First-principles data

AlB2-type magnesium diboride in No. 191, (112̄0) facet, 6.1 Å film by vdW-DF-cx → electron work function 4.2 eV
SnTiS₄ in No. 12 by PBE+D3(BJ) → average layer spacing d_avg 5.567 Å
magnesium titanate (MgTiO₃) in No. 12, (001) facet, 19.1 Å film by r2SCAN → ionization potential 6.8 eV
CdI2-type iron(II) bromide, sheet, 2 layers by LDA → density of electronic states g(E) within roughly 0.2 eV on either side of the Fermi level 1.258 states/eV per atom, spin polarization ratio near the Fermi energy -100 %, maximum atom-resolved spin moment 3.330 μ_B
lithium metagermanate (Li₂GeO₃) in No. 36, (100) facet, 4.8 Å film by PBEsol → conduction band minimum below the vacuum level 2.4 eV
WNbS₄, sheet by PET-OMAD-S (machine-learned potential) → in-plane ⟨Y2D⟩ 93.33 N/m
copper zinc silicon selenide (Cu₂ZnSiSe₄) in No. 82, Al at the Zn position (Al(Zn)), 1 in 4 by PBEsol → ΔE_sub 0.8 eV
MnOF in No. 62 by LDA → density of electronic states g(E) within roughly 0.4 eV on either side of the Fermi level 0.224 states/eV per atom, spin polarization ratio near the Fermi energy 99.95 %, maximum atom-resolved spin moment 3.942 μ_B
MnTaGe₄ in No. 12, (100) facet, 16.3 Å film by PBEsol → magnetization M 0.2 μ_B/atom
MgSnSb2 in R3m by PBEsol → average volume per atom 34 Å³/atom
Ge₇Si in No. 12, (001) facet, 8.0 Å film, hydrogen-capped by MACE-MPA-0 (machine-learned potential) → surface energy referenced to the bulk and molecular H₂ 0.315 J/m^2
Co₃IrRu in No. 107 by PBE → magnetization M 0.9 μ_B/atom
copper gallium sulfide (CuGaS₂) in No. 8, Cl at the S position (Cl(S)) (next to 3 Cu and 1 Ga), under -1% of biaxial strain in the (10-10) plane, 1 in 16 by LDA → density of electronic states g(E) within roughly 0.4 eV on either side of the Fermi level 0.159 states/eV per atom
AlGaRu₂ in No. 123, (110) facet, 6.3 Å film by WC (remark: doubtful: it includes the strain energy of another functional's geometry) → E_surf 2.2 J/m^2
Al₈Fe₄Th in No. 12 by r2SCAN → unit-cell parameter a 10.15 Å, b 8.835 Å, unit-cell edge length c 4.996 Å
NbTa in No. 65 by PBEsol → average volume per atom 18 Å³/atom
AlGaIn₂N₄ in No. 6, neutral Al monovacancy (V(Al)), 32-atom cell by PBE → calculated largest eigenvalue gap in the neighborhood of the Fermi level 0.445 eV, calculated HOMO-LUMO energy gap ΔEHL 0.182 eV
antifluorite magnesium germanide, neutral B interstitial (Bᵢ), 24-atom cell by PBE (remark: doubtful) → total magnetic moment per cell 0.051 μ_B, maximum atom-resolved spin moment 0.004 μ_B
NiFe₃B₂ in No. 42, (110) facet, 5.4 Å film by MACE-MPA-0 (machine-learned potential) → E_surf 2.7 J/m^2
WTaS₃Se in No. 156, neutral W monovacancy (V(W)), 24-atom cell by r2SCAN+D3(BJ) → density of electronic states g(E) within roughly 0.4 eV on either side of the Fermi level 0.572 states/eV per atom
KCsSe in No. 216 by AM05 → ε∞ (isotropic average) 3.453, long-wavelength refractive index n∞ averaged over polarisation directions 1.858, Δn (ne − no) 0.000
SnHfO3 in R-3, sheet, 2 layers by BLYP (remark: doubtful: the result may have an error that comes from the set-up or the analysis) → conduction band minimum below the vacuum level 2.4 eV
α-AgF2 in Pbca by LDA (remark: doubtful: it includes the strain energy of another functional's geometry) → heat of formation -1.2 eV per atom; vs measured: formation enthalpy = -86 kcal/mol (298 K)
FeCo in No. 74 by PET-OMat-S (machine-learned potential) → average volume per atom 11 Å³/atom; vs measured: FeCo (Pm-3m): volume = 11.66 Å³/atom (diffraction)